DFT results

PBEsol gives KLiTe [P4/nmm] a mean atomic volume of 29 Å³/atom. Experimentally, it has a volume of 30.12 Å³/atom (diffraction).